Calculated properties

Within HSE06@PBE, the (001) surface plane of galena (PbS) (8.8 Å thick) is found to have an electron affinity of 3.28 eV. Measurements on PbS (Fm-3m) find an electron affinity of 4.6 eV (300 K).
A sheet of MoSeTe [R3m] (2 layers) was studied in PBE+D3(BJ) (remark: doubtful), where its electron affinity equals 4.75 eV.
cotunnite F2Pb(001) surface (15.7 Å thick) was studied in AM05, where its electron affinity equals 1.93 eV.
Within SCAN, a free-standing 2D crystal of BN [P-6m2, hexagonal] (1-layer slab) is found to have an electron affinity of 0.84 eV. Experimentally, BN (cubic, F-43m) has an electron affinity of -0.3 eV.
Within HSE06@PBE, SeTe5Zn6(100) surface [C2, monoclinic] (19.1 Å thick) is found to have an electron affinity of 3.36 eV.
GaIn2P3(010) surface [Imm2, orthorhombic] (6.1 Å thick) was studied in WC, where its electron affinity equals 4.53 eV.
Within PBE+D3(BJ), the (11-20) surface of Ga2PAs [P3m1] (3.9 Å film) is found to have an electron affinity of 3.63 eV.
A (100)-oriented slab of MgO3Si (ca. 10 Å thick, in the ordered crystal's own setting, outermost Si sites occupied by Sn) was studied in PBE, where its electron affinity equals 4.02 eV.
A free-standing 2D crystal of S3SeW2 [C2/m, monoclinic] (1-layer slab) was studied in optB88-vdW (remark: doubtful), where its electron affinity equals 3.86 eV.
Within PBEsol, AlInSb2(11-20) surface [R3m, rhombohedral] (11.2 Å thick) is found to have an electron affinity of 4.20 eV.
A free-standing 2D crystal of As2BiSb3Se4Te5 was studied in r²SCAN+rVV10 (remark: doubtful), where its electron affinity equals 4.20 eV.
Within PBE+D3, the (10-11) surface of ilmenite-type ZnSnO3 [R-3] (8.9 Å film) is found to have an electron affinity of 5.48 eV.
Within PBE, CdSeTeZn(11-20) surface [R3m, rhombohedral] (6.6 Å thick) is found to have an electron affinity of 3.94 eV.
Within PBEsol, As2K4Zn(11-20) surface [R-3m, rhombohedral] (8.5 Å thick) is found to have an electron affinity of 2.62 eV.
B2NP(11-20) surface [P3m1, trigonal] (8.6 Å thick) was studied in HSE06@PBE, where its electron affinity equals 3.39 eV.
A (110) film of MgO (about 8 Å thick) was studied in PBE+D3(BJ), where its electron affinity equals 2.60 eV.
A (110)-oriented slab of LiPZn (slab thickness of about 14 Å) was studied in r²SCAN, where its electron affinity equals 2.82 eV.
As2Ga3P(100) surface [Imm2, orthorhombic] (7.9 Å thick) was studied in r²SCAN, where its electron affinity equals 4.02 eV.
β-Ga2O3(100) surface [C2/m, monoclinic] (6.0 Å thick) was studied in PW91, where its electron affinity equals 4.86 eV. Experiment gives it an electron affinity of 4 eV (single crystal, (100) face, photoemission spectroscopy).
rock-salt CdO(001) surface (9.4 Å thick) was studied in r²SCAN, where its electron affinity equals 4.69 eV.
Within optB88-vdW, a free-standing 2D crystal of GaInSSe [P3m1, trigonal] (4L) (remark: doubtful) is found to have an electron affinity of 4.80 eV.
A (110)-oriented slab of AlSb (thickness ≈ 9 Å, As substituted for the outermost Sb) was studied in PBEsol+D3, where its electron affinity equals 4.26 eV.
The (110) surface of SnSeS [Imma] (10.6 Å film) was studied in PBE, where its electron affinity equals 5.21 eV.
Within PBEsol, AgBrClCu(11-20) surface [P3m1, trigonal] (4.0 Å thick) is found to have an electron affinity of 3.64 eV.
Within r²SCAN, a sheet of Bi3Sb2AsSe3Te6 (remark: doubtful) is found to have an electron affinity of 4.83 eV.
Within r²SCAN, beta-N4Sn3(0001) surface (6.9 Å thick) is found to have an electron affinity of 5.03 eV.
Within PBE0@PBE, AlBN2(11-20) surface [P3m1, trigonal] (7.1 Å thick) is found to have an electron affinity of 2.17 eV.
A free-standing 2D crystal of Br2CdCl2Mg [Cm, monoclinic] (2L) was studied in HSE06 (remark: doubtful), where its electron affinity equals 3.29 eV.
Within PBEsol, a (001) film of AgCl (about 11 Å thick, with Cu for the outermost Ag) is found to have an electron affinity of 4.82 eV.
A sheet of In4Se3S [C2/m] (2 layers) was studied in HSE06@PBE, where its electron affinity equals 4.25 eV.
AlGa2InS6(010) surface [Cm, monoclinic] (5.5 Å thick) was studied in PBEsol, where its electron affinity equals 4.35 eV.
A free-standing 2D crystal of GeIPSn [Pmn21, orthorhombic] (1-layer slab) was studied in LDA, where its electron affinity equals 4.44 eV.